Computed values

cubic ordered Ge0.125Si0.875 in P-43m, B-for-Ge substitution (BGe), 1 out of 8 by DFT-PBE => computed largest gap near E_F 0.441 eV, computed highest occupied to lowest unoccupied eigenvalue gap 0.000 eV
In2AlPAs2 in Cm, neutral P vacancy, 30-atom cell by LAK => computed largest gap near E_F 0.901 eV, computed highest occupied to lowest unoccupied eigenvalue gap 0.000 eV
trigonal ordered CdS0.5Se0.5 in P3m1, Bi-for-Se substitution (BiSe), 1 out of 9 by DFT-HSE06 => computed largest gap near E_F 0.380 eV, maximum spin magnetic moment on a single atom 0.418 Bohr magnetons
Bi2InSbTe6, neutral Sb antisite on the Te site (SbTe) (next to 1 Bi and 2 In) in a sheet, 20 atoms per supercell by PBE0@PBE (remark: doubtful) => computed largest gap near E_F 0.783 eV
wurtzite CdS in P63mc by B3LYP => computed largest gap near E_F 2.663 eV, computed highest occupied to lowest unoccupied eigenvalue gap 2.663 eV; vs experimental value: band gap = 2.4 eV (295 K)
trigonal ScGaAlN3 in P3m1, neutral Ga antisite on the Al site (GaAl), 24 atoms per supercell by DFT-PBE => computed largest gap near E_F 1.325 eV, computed highest occupied to lowest unoccupied eigenvalue gap 1.325 eV
trigonal ordered Ge0.2Si0.8C in P3m1, Al-for-Ge substitution (AlGe), 1 out of 4 by mBJ => computed largest gap near E_F 2.137 eV, computed highest occupied to lowest unoccupied eigenvalue gap 0.000 eV
ferroelectric lithium tantalate, Zr-for-Ta substitution (ZrTa), 1 out of 8 by DFT-HSE06 => computed largest gap near E_F 4.924 eV, computed highest occupied to lowest unoccupied eigenvalue gap 0.000 eV, total magnetic moment per cell 1 Bohr magnetons, maximum spin magnetic moment on a single atom 0.156 Bohr magnetons; vs experimental value: undoped LiTaO3 (R3c): band gap = 4.64 eV (optical absorption edge)